Computed values

With HSE06, we obtain for SrCa$_{2}$Ga$_{9}$ intermetallic (space group R-3m) a DOS within ~0.4 eV of E$_{F}$ of 0.370 states/eV per atom.
Calculations on Al at the Ga position (AlGa) in Sc$_{4}$Ru$_{2}$GaSn intermetallic (space group R-3m) (1 in 4) with optB86b-vdW (remark: doubtful: it includes the strain energy of another functional's geometry) yield a ΔE$_{sub}$ of 0.29 eV.
Calculations on a K2NiF4-type Sr$_{2}$VO$_{4}$(100) slab (5.7 Å film) with r²SCAN yield a specific surface energy of 1.25 J m-2.
With SevenNet-0 (machine-learned potential), we obtain for cadmium pyrotantalate (space group C2/m) a volume of 16.2 Å³/atom. As measured, Cd2Ta2O7 (Fd-3m) has a volume of 12.71 Å³/atom (diffraction).
Calculations on Nb at the Np position (NbNp) in neptunium disilicide (space group C2/c) (1 in 8) with MACE-MPA-0 (machine-learned potential) yield a ΔE$_{sub}$ of 1.16 eV.
Calculations on neutral F in an interstitial position (F$_{\mathrm{i}}$) in Cr1 S8 Sb3 (space group R-3m) (24-atom cell, from the pure elements) with rVV10 yield a ΔE$_{f}$ of -1.35 eV.
With PBEsol, we obtain for Co at the Ti position (CoTi) in Ruddlesden–Popper Sr$_{3}$Ti$_{2}$O$_{7}$ (space group I4/mmm) (1 in 4) a ΔE$_{sub}$ of 7.19 eV.
Calculations on a L12 Pt$_{3}$Sn(111) slab (space group Pm-3m) (9.3 Å film) with mTASK yield a DOS within ~0.2 eV of E$_{F}$ of 0.727 states/eV per atom.
With r²SCAN, we obtain for the (10-11) surface plane of CuAl$_{4}$ intermetallic (space group R-3m) (12.1 Å film) a work function Φ of 4.30 eV.
With HSE06+D3, we obtain for TaV3Se10 (space group Pm) (remark: doubtful: two programs disagree under rev-vdW-DF2) a cell parameter a of 6.412 Å.
With r²SCAN, we obtain for Ta at the W position (TaW) in tungsten monohydride (space group P-3m1) (1 in 18) a DOS within ~0.4 eV of E$_{F}$ of 0.372 states/eV per atom.
With r²SCAN, we obtain for the (001) surface of Li4SeO5 (space group C2/c) (15.5 Å film) a VBM depth below vacuum of 5.73 eV.
Calculations on neutral antisite Sc on the In sublattice (ScIn) (site 2 of 2) in scandium indium aluminum nitride (Sc$_{5}$In$_{2}$AlN$_{8}$) (space group P2/m) (32-atom cell, from the pure elements) with PET-OMat-S+D3(BJ) (machine-learned potential) yield a ΔE$_{f}$ of -4.57 eV.
Calculations on Hf2Ni4ZnAl (space group P-3m1) with PBEsol yield a volume of 13.9 Å³/atom.
With PET-OMat-S (machine-learned potential), we obtain for the (110) surface plane of TaNb$_{2}$Mn$_{3}$ intermetallic (space group P4/mmm) (8.6 Å film) a specific surface energy of 2.50 J m-2.
Calculations on a 2D sheet of germanium diiodide (space group R-3m) (3 layers) with HSE06 yield a computed E$_{g}$^dir of 2.764 eV and a harmonic average of the effective mass of holes over crystal directions of 1.244 m₀. Experimentally, bulk GeI2 (P-3m1) has a band gap of 2.59 eV (optical measurement).
Calculations on Ta substituting for Ti in gamma-TiAl (space group P4/mmm) (1 in 16) with HSE06 yield a DOS within ~0.4 eV of E$_{F}$ of 0.575 states/eV per atom.
Calculations on a Cd3 Mg1 S1 Te3(11-20) slab (space group P3m1) (8.9 Å film) with HSE06 yield a specific surface energy of 0.18 J m-2.
Calculations on CaAuCu$_{4}$ intermetallic (space group F-43m) with PBEsol yield a DOS within ~0.4 eV of E$_{F}$ of 0.419 states/eV per atom.
Calculations on Li at the Ag position (LiAg) (site 3 of 3) in Ag$_{5}$Cu$_{2}$ intermetallic (space group I4/mmm) (1 in 25) with PBEsol yield a ΔE$_{sub}$ of -0.55 eV.
Calculations on lead zirconate (space group P2$_{1}$/c) with PBEsol yield a heat of formation of -2.50 eV atom⁻¹.
With vdW-DF3-opt2, we obtain for VRh3Ga2 (space group P4/mmm) (remark: doubtful: it includes the strain energy of another functional's geometry) a heat of formation of -0.55 eV atom⁻¹.
Calculations on a neutral Cu monovacancy (VCu) (site 2 of 3) in copper germanium telluride (space group Fdd2) (24-atom cell, from the pure elements) with MACE-MPA-0 (machine-learned potential) yield a ΔE$_{f}$ of 0.51 eV.
Calculations on a neutral In monovacancy (VIn) (next to 4 In and 8 Ti) in Ti$_{4}$AgIn$_{3}$ intermetallic (space group I4/mmm) (32-atom cell) with r²SCAN yield a mean outward displacement of first-shell atoms from the defect site of -0.044 Å and a greatest distance moved by any host atom of 0.124 Å.